r2SCAN predicts that PaZrAs2 (R-3m) has a V/N of 22.4 Å3/atom.
PBE gives La4Pt3 (I-43d) a V/N of 27.6 Å3/atom.
r2SCAN predicts that LiCoNiGe (F-43m) has a V/N of 11.0 Å3/atom.
r2SCAN predicts that Zn2NF (I41/amd) has a V/N of 11.0 Å3/atom.
r2SCAN+U gives Ni2FeSbO6 (R3) a V/N of 10.5 Å3/atom.
PBE gives Lu2SiO4S (P4/nmm) a V/N of 14.9 Å3/atom.
r2SCAN gives SrLu2BeO5 (I4/mcm) a V/N of 11.2 Å3/atom.
PBE gives LiScSi (P-62m) a V/N of 17.0 Å3/atom.
r2SCAN gives RbMnFeS3 (Pnna) a V/N of 25.0 Å3/atom.
r2SCAN gives Sc4B3C4 (Cmmm) a V/N of 11.3 Å3/atom.
r2SCAN gives RbLiTe (P63/mmc) a V/N of 34.3 Å3/atom.
r2SCAN+U predicts that TeO3 (R-3) (spin-unpolarized) has a V/N of 14.6 Å3/atom. In experiments on TeO3 (R-3c), the volume is 11.35 Å³/atom (diffraction).
r2SCAN+U+rVV10 gives MgMnCl4 (Fdd2) a V/N of 21.7 Å3/atom.
PBE gives Ti3Mo3Si2 (R32) a V/N of 15.0 Å3/atom.
r2SCAN+rVV10 gives Li3SbS4 (Pmn21) a V/N of 21.5 Å3/atom.
r2SCAN+D4 gives As3S6I (P1) a V/N of 28.6 Å3/atom.
r2SCAN gives CsHgBr3 (Pm-3m) a V/N of 35.1 Å3/atom. When it is measured, the volume is 38.42 Å³/atom (diffraction).
r2SCAN predicts that AcBC2N2 (P-1) has a V/N of 15.7 Å3/atom.
r2SCAN+U gives Cs2FeCl6 (Fm-3m) a V/N of 29.9 Å3/atom.
r2SCAN+rVV10 predicts that Ag2AuSbTe3 (Cc) has a V/N of 28.0 Å3/atom.
HSE06+D3 predicts that SeS2 (C2) has a V/N of 24.5 Å3/atom.
r2SCAN+U predicts that CaNiO2Cl (Cmcm) has a V/N of 16.0 Å3/atom.
r2SCANh gives Ga4AlN5 (I-4) a V/N of 11.1 Å3/atom.
r2SCAN+rVV10 predicts that LiAl2Br6Cl (P21) has a V/N of 33.3 Å3/atom.